Relaxed structures from a DFT study of P on O's site in BaTiO3 (R3m)

They can include metastable forms and reference structures, such as a clean host or a free molecule. Learned potentials proposed many of the starting structures, and made any amorphous part.

A periodic cell (Ba26O77PTi26, charge -1), relaxed in r2SCAN with forces of up to 0.13 eV/Å left:
130
Lattice="-2.8399 11.4772 -4.6628 -8.5196 -1.6396 -9.3255 -5.6797 6.5584 9.3255" pbc="T T T"
O -9.91 4.117 -11.582
O -9.937 8.977 -11.564
Ti -11.343 9.837 -10.598
O -8.416 3.229 -9.376
Ba -8.527 8.188 -9.325
O -12.8 10.699 -9.261
O -9.969 5.725 -9.213
O -11.356 8.167 -9.227
O -9.902 10.667 -9.231
O -7.118 10.668 -9.229
Ti -8.441 1.595 -8.389
Ti -11.376 6.542 -8.229
Ti -8.497 11.469 -8.233
O -8.426 -0.121 -6.975
O -6.955 2.44 -6.978
Ba -8.473 5.014 -6.996
Ba -11.358 9.846 -7.009
Ba -5.683 9.836 -6.988
P -9.912 2.442 -6.903
O -5.673 4.904 -6.912
O -11.483 5.008 -6.862
O -12.818 7.435 -6.912
O -9.906 7.412 -6.896
O -7.11 7.424 -6.904
O -8.51 9.832 -6.902
O -12.746 12.315 -6.893
O -9.942 12.312 -6.876
Ti -5.691 3.266 -5.936
Ti -8.517 8.218 -5.904
Ti -11.35 13.123 -5.883
Ti -11.576 3.404 -5.813
Ba -5.69 6.546 -4.67
Ba -11.365 6.603 -4.652
Ba -14.192 11.486 -4.667
Ba -8.508 11.495 -4.661
Ba -8.449 1.601 -4.554
O -5.665 1.613 -4.57
O -7.144 4.098 -4.597
O -4.228 4.121 -4.573
O -8.514 6.556 -4.579
O -7.074 9.035 -4.574
O -4.283 9.018 -4.567
O -12.746 9.05 -4.587
O -9.949 9.051 -4.584
O -5.673 11.443 -4.579
O -11.341 11.465 -4.578
O -15.592 13.937 -4.57
O -12.786 13.936 -4.562
O -9.91 13.957 -4.567
O -9.981 4.193 -4.489
Ti -8.558 4.929 -3.581
Ti -2.848 4.928 -3.596
Ti -5.67 9.822 -3.584
Ti -11.351 9.856 -3.588
Ti -14.198 14.748 -3.565
Ba -14.188 8.211 -2.384
Ba -11.364 3.285 -2.299
Ba -5.684 3.287 -2.339
O -2.839 3.252 -2.256
O -12.755 5.757 -2.256
O -4.297 5.765 -2.262
O -11.343 8.182 -2.272
Ba -8.524 8.197 -2.337
O -5.687 8.181 -2.251
Ba -2.832 8.196 -2.324
O -12.776 10.689 -2.286
Ba -5.725 13.027 -2.339
Ba -11.355 13.123 -2.332
O -4.232 0.837 -2.24
O -8.511 3.252 -2.231
O -9.926 5.758 -2.229
O -7.069 5.764 -2.24
O -7.137 10.649 -2.24
O -9.918 10.675 -2.245
O -4.235 10.653 -2.247
O -14.187 13.082 -2.238
O -8.52 13.085 -2.239
O -12.767 15.587 -2.233
Ti -11.364 6.567 -1.265
Ti -5.693 6.571 -1.256
Ti -14.18 11.448 -1.261
Ti -2.818 1.654 -1.249
Ti -8.52 11.471 -1.249
O -1.322 2.398 -0.057
Ba -2.877 4.95 -0.066
Ba -8.524 4.923 -0.006
O -12.657 7.315 0.021
Ba -11.333 9.846 -0.018
Ba -5.67 9.847 -0.008
Ba -8.551 14.744 0.015
O -4.254 2.497 0.104
O -11.339 4.862 0.087
O -5.688 4.902 0.077
O -9.889 7.402 0.085
O -7.115 7.404 0.087
O -4.245 7.401 0.079
O -8.52 9.823 0.081
O -12.749 12.313 0.087
O -9.965 12.313 0.088
O -7.085 12.301 0.086
O -11.361 14.732 0.092
O -5.778 14.747 0.181
Ti -5.664 3.31 1.098
Ti -8.532 8.213 1.08
Ti -11.357 13.116 1.084
Ti -5.69 13.135 1.074
Ba -11.341 6.544 2.327
Ba -5.733 6.595 2.314
Ba -8.525 11.478 2.321
O -7.159 4.11 2.412
O -8.527 6.534 2.422
O -9.913 9.04 2.421
O -7.074 9.047 2.415
O -5.688 11.469 2.423
O -9.923 13.946 2.42
O -7.138 13.934 2.448
O -8.537 16.362 2.436
O -4.396 4.163 2.455
Ti -8.524 4.914 3.411
Ti -5.687 9.861 3.398
Ti -8.521 14.745 3.417
O -7.096 5.752 4.745
Ba -8.537 8.21 4.652
O -5.698 8.181 4.747
O -7.124 10.683 4.746
Ba -8.505 18.005 4.655
O -4.338 5.772 4.825
O -8.528 13.096 4.753
Ti -5.747 6.592 5.774
O -7.129 7.37 7.045

A periodic cell (Ba26O77PTi26, charge +1), relaxed in r2SCAN with forces of up to 0.10 eV/Å left:
130
Lattice="-2.8399 11.4772 -4.6628 -8.5196 -1.6396 -9.3255 -5.6797 6.5584 9.3255" pbc="T T T"
O -9.941 4.111 -11.451
O -9.973 8.961 -11.509
Ti -11.369 9.681 -10.467
O -9.978 5.779 -9.184
O -11.388 8.215 -9.2
Ba -8.538 8.217 -9.244
O -12.832 10.694 -9.204
O -9.922 10.67 -9.181
O -7.139 10.667 -9.179
O -8.997 3.113 -8.526
Ti -8.459 1.182 -8.194
Ti -8.529 11.471 -8.184
Ti -11.399 6.487 -8.14
P -9.81 2.611 -7.09
Ba -5.704 9.824 -6.951
O -8.465 -0.151 -6.908
O -6.948 2.366 -6.867
O -5.697 4.894 -6.865
O -11.455 5.007 -6.872
O -12.835 7.443 -6.86
Ba -11.378 9.85 -6.937
O -12.786 12.329 -6.873
Ba -8.462 5.124 -6.85
O -9.927 7.443 -6.845
O -7.125 7.448 -6.84
O -8.536 9.848 -6.846
O -9.988 12.314 -6.836
Ti -5.719 3.242 -5.872
Ti -11.378 13.137 -5.851
Ti -8.535 8.252 -5.84
Ti -11.599 3.343 -5.726
O -11.338 1.717 -4.678
Ba -2.861 11.329 -4.657
Ba -8.495 1.606 -4.559
Ba -5.699 6.545 -4.613
Ba -11.388 6.602 -4.616
Ba -14.216 11.482 -4.622
Ba -8.55 11.503 -4.61
O -5.676 1.62 -4.502
O -7.157 4.102 -4.546
O -4.228 4.12 -4.512
O -9.989 4.21 -4.459
O -8.536 6.574 -4.505
O -7.116 9.038 -4.521
O -4.316 9.004 -4.537
O -12.792 9.055 -4.515
O -9.99 9.07 -4.524
O -5.713 11.42 -4.532
O -11.415 11.457 -4.488
O -15.61 13.925 -4.537
O -9.945 13.943 -4.527
O -12.824 13.953 -4.527
Ti -14.217 14.777 -3.56
Ti -8.576 4.931 -3.534
Ti -2.865 4.921 -3.546
Ti -11.382 9.839 -3.52
Ti -5.716 9.819 -3.54
Ba -11.377 3.273 -2.29
Ba -5.712 3.286 -2.294
Ba -14.238 8.212 -2.299
Ba -8.552 8.204 -2.283
Ba -2.895 8.169 -2.297
Ba -5.747 13.05 -2.277
Ba -11.376 13.116 -2.286
O -4.251 0.826 -2.186
O -2.845 3.229 -2.19
O -8.537 3.252 -2.193
O -12.781 5.744 -2.221
O -9.959 5.754 -2.182
O -7.109 5.763 -2.196
O -4.335 5.767 -2.224
O -11.369 8.173 -2.228
O -5.72 8.181 -2.208
O -4.259 10.639 -2.188
O -9.963 10.671 -2.182
O -7.163 10.661 -2.19
O -14.218 13.098 -2.216
O -8.551 13.08 -2.189
O -12.797 15.575 -2.19
O -12.886 10.63 -2.066
Ti -2.869 1.627 -1.196
Ti -11.382 6.559 -1.246
Ti -5.758 6.574 -1.219
Ti -8.563 11.461 -1.206
Ti -14.259 11.61 -1.209
O -1.334 2.257 0.033
Ba -8.544 4.92 0.041
Ba -3.01 4.939 -0.048
O -12.691 7.387 0.03
Ba -5.716 9.821 0.047
Ba -8.57 14.738 0.049
O -4.28 2.481 0.146
O -11.392 4.886 0.13
O -5.743 4.893 0.122
O -9.919 7.398 0.133
O -7.138 7.405 0.128
O -4.256 7.421 0.127
Ba -11.392 9.836 0.08
O -8.553 9.828 0.138
O -9.998 12.307 0.135
O -7.088 12.338 0.133
O -11.387 14.714 0.137
O -12.818 12.29 0.16
Ti -5.708 3.301 1.149
Ti -8.577 8.209 1.129
Ti -11.37 13.106 1.135
Ti -5.696 13.053 1.165
Ba -11.323 6.516 2.405
Ba -5.758 6.587 2.356
Ba -8.553 11.467 2.377
O -5.703 11.509 2.433
O -7.126 13.963 2.423
O -8.546 16.341 2.449
O -7.183 4.093 2.459
O -4.41 4.167 2.477
O -8.543 6.521 2.469
O -9.918 9.029 2.469
O -7.076 9.064 2.473
O -9.932 13.927 2.457
Ti -8.534 14.728 3.443
Ti -8.545 4.904 3.456
Ti -5.706 9.839 3.47
Ba -8.557 8.209 4.699
O -7.101 5.748 4.782
O -4.337 5.791 4.792
O -5.72 8.198 4.794
O -7.13 10.691 4.801
O -8.52 13.092 4.787
Ti -5.785 6.605 5.823
O -7.14 7.343 7.072

A periodic cell (Ba26O77PTi26, charge +3), relaxed in r2SCAN with forces of up to 0.11 eV/Å left:
130
Lattice="-2.8399 11.4772 -4.6628 -8.5196 -1.6396 -9.3255 -5.6797 6.5584 9.3255" pbc="T T T"
O -9.967 4.103 -11.51
O -9.965 8.991 -11.528
Ti -11.357 9.69 -10.477
Ba -8.51 8.261 -9.272
O -9.96 5.776 -9.184
O -11.372 8.213 -9.222
O -12.817 10.69 -9.21
O -9.931 10.682 -9.215
O -7.13 10.703 -9.217
O -8.697 3.12 -8.878
Ti -8.524 0.965 -8.401
Ti -11.382 6.531 -8.165
Ti -8.538 11.516 -8.224
P -8.976 2.794 -7.289
Ba -5.684 9.873 -6.973
O -8.51 -0.144 -6.947
O -11.336 4.991 -6.87
O -5.719 4.958 -6.855
O -12.822 7.427 -6.876
Ba -11.387 9.872 -6.949
O -8.539 9.927 -6.861
O -12.78 12.334 -6.854
O -9.995 12.339 -6.856
O -7.428 2.63 -6.806
Ba -8.445 5.405 -6.836
O -9.929 7.534 -6.848
O -7.105 7.57 -6.843
Ti -11.396 13.144 -5.857
Ti -8.531 8.392 -5.836
Ti -5.618 3.443 -5.729
Ti -11.487 3.461 -5.689
O -5.744 1.647 -4.556
O -11.291 1.662 -4.597
O -9.921 4.135 -4.561
O -4.306 4.129 -4.574
Ba -5.687 6.634 -4.599
Ba -11.372 6.654 -4.621
O -5.716 11.436 -4.558
Ba -14.2 11.502 -4.63
Ba -8.56 11.536 -4.604
Ba -8.513 1.603 -4.479
O -7.132 4.163 -4.51
O -8.537 6.586 -4.478
O -4.315 9.031 -4.543
O -12.779 9.075 -4.519
O -9.976 9.114 -4.524
O -7.131 9.081 -4.516
O -11.396 11.491 -4.489
O -15.6 13.929 -4.545
O -12.801 13.958 -4.52
O -9.914 13.983 -4.519
Ti -14.196 14.789 -3.561
Ti -8.547 4.975 -3.522
Ti -2.776 4.999 -3.477
Ti -11.385 9.881 -3.524
Ti -5.703 9.874 -3.547
Ba -11.363 3.294 -2.287
Ba -5.731 3.321 -2.285
Ba -14.221 8.244 -2.335
Ba -8.54 8.235 -2.286
Ba -2.871 8.192 -2.296
Ba -11.363 13.149 -2.277
Ba -5.734 13.094 -2.27
O -4.28 0.847 -2.25
O -2.875 3.249 -2.223
O -8.543 3.263 -2.187
O -12.761 5.745 -2.249
O -9.947 5.736 -2.222
O -7.095 5.771 -2.181
O -4.304 5.761 -2.201
O -11.352 8.183 -2.24
O -5.704 8.182 -2.195
O -9.947 10.709 -2.174
O -7.139 10.703 -2.195
O -4.254 10.651 -2.206
O -14.209 13.099 -2.195
O -8.519 13.13 -2.2
O -12.751 15.613 -2.206
O -12.869 10.656 -2.107
Ti -11.364 6.573 -1.274
Ti -2.985 1.682 -1.211
Ti -5.723 6.591 -1.22
Ti -8.541 11.491 -1.208
Ti -14.194 11.62 -1.17
O -1.488 2.284 -0.005
Ba -8.536 4.945 0.035
Ba -2.94 4.957 0.013
O -12.62 7.345 0.021
Ba -5.707 9.851 0.041
Ba -8.513 14.791 0.025
O -4.274 2.468 0.085
O -11.37 4.871 0.119
O -9.889 7.4 0.114
O -7.121 7.421 0.136
O -4.229 7.423 0.14
O -8.545 9.845 0.137
Ba -11.391 9.856 0.082
O -12.803 12.333 0.13
O -9.977 12.34 0.129
O -7.081 12.352 0.122
O -11.353 14.756 0.114
O -5.685 4.905 0.151
Ti -5.738 3.309 1.138
Ti -8.537 8.211 1.097
Ti -5.678 13.133 1.097
Ti -11.304 13.173 1.124
O -7.086 4.136 2.45
O -4.059 4.15 2.434
Ba -11.328 6.561 2.391
Ba -5.717 6.605 2.369
Ba -8.517 11.494 2.366
O -9.928 13.945 2.431
O -7.127 13.959 2.434
O -8.518 16.344 2.428
O -8.532 6.558 2.459
O -10.111 9.062 2.458
O -7.109 9.069 2.471
O -5.697 11.481 2.451
Ti -5.698 9.874 3.425
Ti -8.506 14.742 3.416
Ti -8.522 4.958 3.452
Ba -8.532 17.825 4.624
O -4.246 5.77 4.729
Ba -8.562 8.246 4.677
O -7.069 5.771 4.759
O -5.692 8.201 4.785
O -7.154 10.698 4.806
O -8.533 13.092 4.791
Ti -5.816 6.676 5.849
O -7.111 7.366 7.041

A periodic cell (Ba26O77PTi26, atomic moments summing to 0.6 μB), relaxed in r2SCAN with forces of up to 0.14 eV/Å left:
130
Lattice="-2.8399 11.4772 -4.6628 -8.5196 -1.6396 -9.3255 -5.6797 6.5584 9.3255" pbc="T T T"
O -9.913 4.118 -11.574
O -9.933 8.969 -11.553
Ti -11.345 9.829 -10.59
O -8.403 3.226 -9.368
Ba -8.53 8.185 -9.319
O -12.805 10.695 -9.251
O -9.977 5.722 -9.198
O -11.361 8.162 -9.216
O -9.903 10.658 -9.217
O -7.12 10.669 -9.219
Ti -8.392 1.602 -8.403
Ti -11.386 6.553 -8.226
Ti -8.509 11.461 -8.228
O -8.417 -0.134 -6.957
O -7.037 2.449 -6.953
Ba -8.48 5.032 -7.005
Ba -11.37 9.838 -6.997
Ba -5.691 9.834 -6.974
P -9.911 2.429 -6.874
O -5.691 4.893 -6.901
O -9.913 7.415 -6.887
O -7.12 7.419 -6.898
O -8.513 9.833 -6.895
O -12.749 12.308 -6.879
O -9.95 12.311 -6.869
O -11.495 5.016 -6.834
Ti -5.705 3.268 -5.926
Ti -8.525 8.224 -5.899
Ti -11.369 13.116 -5.876
Ti -11.615 3.467 -5.761
Ba -5.697 6.549 -4.661
Ba -14.205 11.483 -4.659
Ba -8.517 11.485 -4.651
O -5.68 1.607 -4.562
O -7.148 4.093 -4.588
O -4.246 4.116 -4.567
O -8.523 6.539 -4.573
Ba -11.375 6.627 -4.641
O -7.08 9.033 -4.566
O -4.289 9.016 -4.56
O -12.754 9.053 -4.575
O -9.954 9.05 -4.575
O -5.674 11.446 -4.566
O -11.344 11.466 -4.57
O -15.596 13.936 -4.563
O -12.787 13.934 -4.554
O -9.9 13.961 -4.556
Ba -8.453 1.575 -4.526
O -9.971 4.15 -4.544
Ti -8.554 4.919 -3.587
Ti -2.858 4.929 -3.59
Ti -5.673 9.82 -3.577
Ti -11.359 9.86 -3.577
Ti -14.209 14.747 -3.563
Ba -14.199 8.22 -2.381
Ba -11.372 3.276 -2.284
Ba -5.692 3.288 -2.333
O -11.344 8.178 -2.26
Ba -8.523 8.197 -2.333
Ba -2.836 8.195 -2.315
O -12.779 10.692 -2.278
Ba -5.729 13.001 -2.313
Ba -11.358 13.123 -2.324
O -4.227 0.843 -2.225
O -8.52 3.247 -2.231
O -2.843 3.251 -2.234
O -9.937 5.739 -2.249
O -12.758 5.759 -2.24
O -7.076 5.755 -2.237
O -4.298 5.758 -2.248
O -5.692 8.175 -2.244
O -4.238 10.645 -2.239
O -9.919 10.679 -2.24
O -7.138 10.653 -2.231
O -14.189 13.082 -2.231
O -8.515 13.095 -2.231
O -12.753 15.585 -2.226
Ti -11.355 6.558 -1.269
Ti -5.697 6.57 -1.253
Ti -14.183 11.458 -1.261
Ti -2.859 1.661 -1.226
Ti -8.523 11.474 -1.24
Ba -2.879 4.968 -0.067
O -1.331 2.452 0.031
Ba -8.529 4.917 -0.003
O -12.654 7.317 0.035
Ba -5.675 9.845 0
Ba -11.322 9.854 -0.018
Ba -8.551 14.744 0.03
O -4.248 2.489 0.114
O -11.339 4.862 0.093
O -5.683 4.895 0.096
O -9.889 7.39 0.084
O -7.12 7.397 0.092
O -4.252 7.399 0.09
O -8.525 9.818 0.09
O -12.752 12.317 0.091
O -9.968 12.314 0.097
O -7.095 12.295 0.094
O -11.361 14.736 0.098
O -5.785 14.74 0.209
Ti -5.684 3.297 1.096
Ti -8.533 8.207 1.078
Ti -11.36 13.123 1.088
Ti -5.701 13.13 1.082
Ba -11.339 6.537 2.337
Ba -5.748 6.605 2.321
Ba -8.535 11.476 2.334
O -7.125 4.118 2.43
O -8.529 6.532 2.431
O -9.958 9.031 2.42
O -7.092 9.044 2.424
O -4.312 9.072 2.423
O -5.7 11.464 2.434
O -9.935 13.943 2.428
O -8.546 16.363 2.447
O -4.292 4.166 2.463
O -7.148 13.926 2.46
Ti -8.529 4.914 3.419
Ti -5.7 9.863 3.405
Ti -8.529 14.744 3.421
Ba -8.554 8.217 4.657
Ba -8.51 18.003 4.672
O -7.099 5.761 4.769
O -4.334 5.778 4.847
O -5.708 8.179 4.765
O -7.137 10.679 4.757
O -8.541 13.093 4.765
Ti -5.779 6.61 5.806
O -7.118 7.387 7.083

A periodic cell (Ba26O77PTi26, charge +2, atomic moments summing to 0.6 μB), relaxed in r2SCAN:
130
Lattice="-2.8399 11.4772 -4.6628 -8.5196 -1.6396 -9.3255 -5.6797 6.5584 9.3255" pbc="T T T"
O -9.976 8.969 -11.516
O -9.945 4.122 -11.447
Ti -11.374 9.671 -10.472
Ba -8.54 8.226 -9.25
O -9.989 5.783 -9.18
O -11.395 8.22 -9.202
O -12.847 10.706 -9.209
O -9.935 10.67 -9.191
O -7.147 10.677 -9.192
O -9.001 3.122 -8.52
Ti -8.426 1.154 -8.198
Ti -8.546 11.473 -8.199
Ti -11.413 6.501 -8.143
P -9.769 2.645 -7.138
Ba -5.723 9.84 -6.953
O -8.46 -0.153 -6.912
O -7.027 2.375 -6.86
O -5.721 4.885 -6.87
O -11.466 5.024 -6.854
Ba -8.465 5.193 -6.855
Ba -11.403 9.857 -6.943
O -8.552 9.867 -6.852
O -12.801 12.334 -6.874
O -9.943 7.462 -6.847
O -7.142 7.464 -6.85
O -10.006 12.32 -6.846
Ti -5.743 3.254 -5.88
Ti -11.415 13.136 -5.869
Ti -8.563 8.287 -5.84
Ti -11.628 3.414 -5.687
Ba -2.882 11.329 -4.665
O -11.348 1.704 -4.641
Ba -11.409 6.629 -4.616
Ba -5.72 6.56 -4.626
Ba -14.238 11.488 -4.631
Ba -8.576 11.507 -4.609
Ba -8.499 1.598 -4.544
O -5.699 1.622 -4.509
O -7.178 4.108 -4.547
O -4.257 4.122 -4.521
O -9.989 4.164 -4.529
O -8.559 6.567 -4.509
O -4.337 9.016 -4.538
O -12.804 9.066 -4.516
O -10.002 9.079 -4.532
O -7.139 9.051 -4.525
O -5.726 11.437 -4.534
O -11.428 11.47 -4.493
O -15.623 13.937 -4.545
O -12.827 13.96 -4.534
O -9.943 13.961 -4.522
Ti -2.893 4.93 -3.559
Ti -5.734 9.829 -3.55
Ti -14.232 14.78 -3.568
Ti -8.588 4.936 -3.546
Ti -11.413 9.857 -3.524
Ba -11.395 3.283 -2.285
Ba -5.741 3.294 -2.302
Ba -14.255 8.229 -2.305
Ba -8.573 8.217 -2.293
Ba -2.909 8.176 -2.304
Ba -5.761 13.048 -2.273
Ba -11.389 13.128 -2.287
O -4.266 0.842 -2.183
O -2.862 3.242 -2.183
O -8.56 3.257 -2.2
O -9.976 5.742 -2.212
O -12.791 5.752 -2.221
O -7.131 5.764 -2.205
O -4.353 5.773 -2.227
O -11.377 8.179 -2.234
O -5.741 8.186 -2.212
O -4.267 10.649 -2.195
O -9.967 10.691 -2.187
O -7.169 10.678 -2.197
O -14.227 13.114 -2.224
O -8.553 13.107 -2.198
O -12.78 15.588 -2.198
O -12.885 10.641 -2.082
Ti -11.39 6.562 -1.263
Ti -2.931 1.656 -1.176
Ti -5.787 6.59 -1.227
Ti -8.571 11.476 -1.212
Ti -14.261 11.63 -1.22
Ba -3.053 4.978 -0.08
Ba -8.561 4.932 0.033
O -12.681 7.388 0.025
Ba -5.732 9.837 0.044
Ba -8.579 14.755 0.049
O -1.346 2.302 0.081
O -4.278 2.484 0.135
O -11.4 4.888 0.126
O -5.746 4.896 0.134
O -9.917 7.398 0.121
O -7.146 7.408 0.118
O -4.269 7.435 0.129
Ba -11.394 9.844 0.064
O -8.566 9.837 0.127
O -10.008 12.318 0.126
O -7.103 12.348 0.125
O -11.395 14.724 0.126
O -12.827 12.295 0.152
Ti -5.746 3.294 1.135
Ti -8.584 8.22 1.117
Ti -11.373 13.13 1.13
Ti -5.707 13.103 1.117
Ba -11.317 6.52 2.399
Ba -5.772 6.607 2.359
Ba -8.569 11.476 2.365
O -5.723 11.507 2.435
O -9.958 13.932 2.446
O -7.155 13.97 2.431
O -7.146 4.11 2.46
O -4.284 4.18 2.471
O -8.547 6.533 2.461
O -9.968 9.027 2.458
O -7.102 9.066 2.467
O -4.33 9.089 2.459
O -8.563 16.348 2.451
Ti -8.546 4.92 3.449
Ti -5.728 9.871 3.443
Ti -8.551 14.736 3.43
Ba -8.579 8.225 4.7
O -7.113 5.761 4.784
O -4.334 5.79 4.798
O -5.732 8.2 4.8
O -7.151 10.696 4.799
O -8.544 13.097 4.786
Ti -5.838 6.643 5.847
O -7.141 7.365 7.088

A periodic cell (Ba26O77PTi26, charge +5), relaxed in r2SCAN:
130
Lattice="-2.8399 11.4772 -4.6628 -8.5196 -1.6396 -9.3255 -5.6797 6.5584 9.3255" pbc="T T T"
O -9.965 9.04 -11.552
O -9.953 4.106 -11.525
Ti -11.364 9.838 -10.56
O -11.37 8.229 -9.255
Ba -8.498 8.222 -9.308
O -9.998 5.788 -9.231
O -9.828 10.644 -9.182
O -12.75 10.653 -9.189
O -7.072 10.654 -9.195
O -8.512 3.204 -9.021
Ti -8.594 1.483 -8.295
Ti -11.309 6.677 -8.248
Ti -8.422 11.42 -8.192
Ba -8.501 5.023 -6.957
O -11.458 5.097 -7.013
O -8.44 0.041 -6.867
O -5.747 4.828 -6.881
O -9.943 7.418 -6.92
O -7.133 7.402 -6.869
Ba -11.321 9.839 -6.929
O -8.486 9.822 -6.88
Ba -5.666 9.826 -6.95
O -12.737 12.312 -6.868
O -9.925 12.308 -6.804
O -9.555 2.4 -6.616
Ti -8.491 8.234 -5.877
Ti -11.347 13.137 -5.847
Ti -5.479 3.441 -5.627
P -10.484 2.837 -5.452
O -11 1.647 -4.61
O -5.63 1.624 -4.602
O -9.758 3.865 -4.562
O -7.064 4.02 -4.619
O -4.216 4.15 -4.569
O -8.535 6.468 -4.568
Ba -11.339 6.639 -4.597
Ba -5.647 6.624 -4.623
O -12.767 9.043 -4.551
O -9.971 9.034 -4.552
O -7.104 9.026 -4.563
Ba -2.848 11.442 -4.639
Ba -14.167 11.512 -4.623
Ba -8.536 11.481 -4.624
O -5.703 11.465 -4.56
O -15.608 13.965 -4.568
O -4.305 9.056 -4.545
O -11.372 11.458 -4.519
O -12.814 13.967 -4.541
O -9.966 13.952 -4.547
Ba -8.222 1.452 -4.396
Ti -11.355 9.861 -3.553
Ti -5.693 9.853 -3.577
Ti -14.202 14.786 -3.566
Ti -2.694 5.033 -3.469
Ti -8.375 5.003 -3.409
Ba -11.36 3.297 -2.254
Ba -5.659 3.306 -2.262
O -9.95 5.716 -2.289
O -7.104 5.726 -2.303
Ba -14.191 8.236 -2.306
Ba -8.524 8.229 -2.305
Ba -2.831 8.249 -2.327
Ba -11.368 13.138 -2.299
Ba -5.742 13.07 -2.287
O -4.233 0.828 -2.244
O -8.489 3.256 -2.201
O -2.848 3.254 -2.21
O -12.773 5.789 -2.202
O -4.296 5.779 -2.215
O -11.368 8.167 -2.222
O -5.701 8.195 -2.242
O -12.841 10.675 -2.186
O -9.948 10.675 -2.212
O -7.144 10.696 -2.21
O -4.235 10.727 -2.229
O -14.209 13.089 -2.212
O -8.556 13.097 -2.22
O -12.767 15.602 -2.213
Ti -2.955 1.68 -1.188
Ti -11.371 6.568 -1.246
Ti -5.587 6.663 -1.178
Ti -8.558 11.495 -1.247
Ti -14.138 11.567 -1.184
Ba -8.552 4.957 0.016
Ba -2.844 4.958 -0.012
Ba -11.386 9.88 0.009
Ba -5.717 9.864 0.01
O -4.296 2.464 0.061
O -1.461 2.455 0.119
O -11.357 4.899 0.098
O -5.734 4.912 0.086
O -9.969 7.416 0.082
O -7.212 7.447 0.062
O -4.315 7.43 0.052
O -8.571 9.869 0.114
O -12.803 12.314 0.105
O -9.98 12.323 0.129
O -7.015 12.4 0.123
O -11.349 14.725 0.121
Ba -8.568 14.712 0.07
O -12.789 7.401 0.153
Ti -5.779 3.316 1.077
Ti -8.669 8.289 1.081
Ti -11.333 13.145 1.128
Ti -5.594 12.954 1.235
Ba -6.032 6.786 2.185
O -4.377 4.043 2.32
O -7.13 4.147 2.424
Ba -11.326 6.514 2.367
O -10.068 9.022 2.4
O -4.335 9.088 2.426
Ba -8.489 11.519 2.353
O -5.668 11.525 2.428
O -9.926 13.936 2.441
O -7.106 14.016 2.412
O -8.55 16.393 2.441
O -8.584 6.549 2.453
O -7.125 9.122 2.466
Ti -3.823 5.484 3.2
Ti -8.536 4.929 3.434
Ti -8.482 14.776 3.431
Ti -5.665 9.794 3.503
Ba -8.527 8.234 4.697
O -5.704 8.229 4.748
O -7.082 5.794 4.767
O -7.118 10.725 4.8
O -8.498 13.123 4.782
O -4.345 5.816 4.875
Ti -5.857 6.643 5.882
O -7.111 7.403 7.09
